We ran EAM (force field) on TaNi$_{3}$ (space group Pmmn, no. 59) (-2.4% uniaxial strain along [010]) and found that its energy relative to the unstrained structure is 6.711 meV per atom and its uniaxial tensile stress (negative in compression) is -7.741 GPa.

We ran PBEsol on Ga5As4Sb (space group R3m) (-2.4% uniaxial strain along [0001]) and found that its cell volume per atom is 23.5 Å³ per atom.

When alpha-zirconium nitride iodide is calculated with vdW-DF2, the theoretical E$_{g}$^dir is 1.318 eV.

When Ba2Sn2Se3Te3 (space group P-6m2) (at 2 GPa) is calculated with LDA, the cell volume per atom is 29.3 Å³ per atom.

We ran PBEsol on TiSiN$_{2}$O (space group Cc, no. 9) and found that its theoretical E$_{g}$ is 2.41 eV.

We ran r2SCAN on ordered MnNi$_{2}$In$_{0.5}$Ga$_{0.5}$ (space group R$\bar{3}$m, no. 166) and found that its near-Fermi-level density of states (DOS, window half-width ≈ 0.2 eV) is 0.680 states/eV per atom, its spin polarisation in the vicinity of the Fermi level is -47.30 % and its maximum local spin moment is 3.755 μB.

We ran PET-OMAD-S (machine-learned potential) on TaVO$_{5}$ (space group Pm, no. 6) (at 9 GPa) and found that its cell volume per atom is 11.2 Å³ per atom. Measurements on TaVO5 (Pnma) at ambient pressure find a volume of 16.19 Å³/atom (diffraction).

We ran SevenNet-0 (machine-learned potential) on HfNbN$_{2}$ (space group P$\bar{6}$m2, no. 187) (remark: without LO-TO splitting) and found that its ω$_{max}$(Γ) is 604 1/cm.

We ran r2SCAN on CoNi$_{3}$Si$_{4}$ (space group R3, no. 146) (+3% biaxial strain in the (0001) plane) and found that its near-Fermi-level density of states (DOS, window half-width ≈ 0.2 eV) is 0.292 states/eV per atom.

When MnSbSe2I (space group C2/m) (spins ferromagnetic) is calculated with PBE, the cell volume per atom is 28.0 Å³ per atom. As measured, MnSbSe2I (C2/m) has a volume of 27.15 Å³/atom (153 K, diffraction).

We ran PBE on Pb2TiZrO6 (space group P4/mmm) and found that its enthalpy of formation is -2.33 eV per atom.

When CaCu$_{2}$O$_{2}$ (space group I4$_{1}$/amd, no. 141) (at 10 GPa) is calculated with PBE, the cell volume per atom is 12.2 Å³ per atom.